First-principles data

[DFT-LDA] PbSi5C6 (space group No. 157), (10-10) face, 4.8 Å film (remark: doubtful: the gap is so narrow that the bands may be crossed or inverted): calculated VBM–CBM gap = 0.1 eV
[r²SCAN+SOC] dicopper antimonide (Cu2Sb) (space group No. 129), Ga substituting for Sb, 1 in 8 (remark: doubtful: it includes the strain energy of another functional's geometry): substitutional energy = 0.1 eV
[DFT (PBEsol)] gallium aluminum arsenide (GaAl2As3) (space group No. 44), (100) face, 6.0 Å film: IP = 5.3 eV
[DFT-LDA] ordered Si0.5Ge0.25Sn0.25 (space group No. 156): average DOS within approximately ±0.2 eV of the Fermi level = 0.124 states/eV per atom
[DFT (PBEsol)] Ru2PAs (space group Pmn21) (remark: without LO-TO splitting): highest Γ-point phonon frequency = 375 cm⁻¹
[DFT (PBE)] L10 GaMn: magnetization M = 1.2 Bohr magnetons per atom
[HSE06@PBE] SnHfGe2Si2N8 (space group No. 1): calculated largest spacing between adjacent energy levels near the Fermi level = 2.874 eV, calculated energy gap between occupied and unoccupied states = 2.874 eV
[r2SCAN meta-GGA] bismuth orthoarsenate (BiAsO4) (space group No. 14), neutral H in an interstitial position, 24-atom cell, from the pure elements: formation energy E_f = 0.9 eV
[PBE0@PBE] ditantalum pentoxide (Ta2O5) (space group No. 59), (010) face, 13.0 Å film (remark: doubtful: the cell's symmetry or starting geometry may have kept it from a lower structure): calculated VBM–CBM gap = 3.5 eV; vs observed: bulk Ta2O5 (Amm2): band gap = 4.0 eV (powder, diffuse reflectance)
[r2SCAN meta-GGA] ordered Mg0.75Zn0.25Cl2 (space group No. 1): enthalpy of mixing ΔH_mix from the Pna21 end members ZnCl2 and MgCl2 = 0.759 meV per atom
[r2SCAN meta-GGA] indium aluminum nitride (InAl2N3) (space group No. 36), (110) face, 14.7 Å film: calculated VBM–CBM gap = 2.1 eV
[PBE0@PBE] wurtzite cadmium monosulfide (space group No. 186): calculated VBM–CBM gap = 2.7 eV; vs observed: band gap = 2.42 eV